DFT results

We ran DFT (PBE) on Li$_2$AuP in P6$_3$/mmc and found that its volume per atom is 15.5 A^3/atom.

When GeTiSn2O8 in R3m is calculated with DFT (PBEsol), the volume per atom is 25.6 A^3/atom.

We ran DFT (PBEsol) on tetragonal NaNbO3 in P4/mbm and found that its volume per atom is 11.8 A^3/atom. When NaNbO3 (Pbcm) is measured, the volume is 11.92 Å³/atom (diffraction).

We ran DFT (PBE) on Mn$_3$Zn$_2$Al in P4/mmm and found that its volume per atom is 13.4 A^3/atom.

We ran MACE-MPA-0 (machine-learned potential) on HfTi$_2$SiO$_8$ in C222 and found that its volume per atom is 11.5 A^3/atom.

We ran DFT (LDA) on ZrTiO$_4$ in I4$_1$/a and found that its volume per atom is 10.4 A^3/atom.

We ran DFT (PBEsol) on HfTiN in Pmn21 and found that its volume per atom is 13.6 A^3/atom.

We ran PBE+D3(BJ) on MgZnBiSbN4 in I-4m2 and found that its volume per atom is 12.4 A^3/atom.

When zinc-blende AlAs in F-43m is calculated with PBE+D3, the volume per atom is 23.5 A^3/atom. Experiment gives AlAs (F-43m) a volume of 22.67 Å³/atom (diffraction).

When HgSbAsO6 in P312 is calculated with SevenNet-l3i5+D3(BJ) (machine-learned potential), the volume per atom is 12.7 A^3/atom.

When HgCd$_2$S$_2$Se in P3m1 is calculated with DFT (PBE), the volume per atom is 27.6 A^3/atom.

We ran MACE-MPA-0 (machine-learned potential) on Cs$_2$Y$_2$Hg$_2$Se$_3$S$_3$ in Cm and found that its volume per atom is 31.6 A^3/atom.